Q: What does hybrid DFT (HSE06) give for ReAsSe (Pmn21)?
A: The calculated band gap is 0.00 eV.

Q: What does hybrid DFT (HSE06) give for Cd$_3$PCl$_3$ (P-3m1, #164)?
A: The calculated band gap is 2.91 eV.
Experimentally, Cd3PCl3 (phase not stated) has an optical gap of 2.7 eV (UV-visible absorption).

Q: What does r²SCAN+rVV10 give for Rb$_2$P$_3$ (Fmmm, #69)?
A: The calculated band gap is 0.93 eV.

Q: What does DFT (r2SCAN) give for La$_7$CoI$_{12}$ (P-1, #2)?
A: The calculated band gap is 0.10 eV.

Task: estimate the DFT (r2SCAN) result for Ta$_2$RePd$_2$ (I4/mmm, #139).
Answer: calculated band gap 0.00 eV

Q: What does hybrid DFT (HSE06) give for BiSbF$_6$ (Pm, #6)?
A: The calculated band gap is 5.84 eV.

Task: estimate the an optimally tuned hybrid with spin-orbit coupling result for SrPbS$_2$ (R-3m, #166).
Answer: calculated band gap 2.32 eV

Q: What does hybrid DFT (HSE06) give for BaAlPbH (P3m1, #156)?
A: The calculated band gap is 0.82 eV.

Task: estimate the DFT (r2SCAN) result for Na$_3$RhSi (P-6m2, #187).
Answer: calculated band gap 0.00 eV

Q: What does hybrid DFT (HSE06) give for Pb$_2$SnF$_6$ (P2$_1$/c, #14)?
A: The calculated band gap is 4.54 eV.

Q: What does DFT (r2SCAN) give for DySbOS$_2$ (Pmn2$_1$, #31) (remark: 4f levels left out)?
A: The calculated band gap is 0.37 eV.

Task: estimate the DFT (r2SCAN) result for ZrRe$_2$ (Fd-3m, #227).
Answer: calculated band gap 0.00 eV
As measured, ZrRe2 (P63/mmc) has a band gap of 0 eV (a metal, no gap).

Q: What does DD-r²SCANH with spin-orbit coupling give for LiYSe$_2$ (R-3m, #166)?
A: The calculated band gap is 2.70 eV.

Q: What does DFT-PBEsol give for YIrC2 (Amm2)?
A: The calculated band gap is 0.00 eV.

Task: estimate the DFT (r2SCAN) result for Rb$_2$BiF$_5$ (P4mm, #99).
Answer: calculated band gap 4.96 eV

Q: What does DFT-PBE give for Tc$_2$FeGe (Fm-3m, #225)?
A: The calculated band gap is 0.00 eV.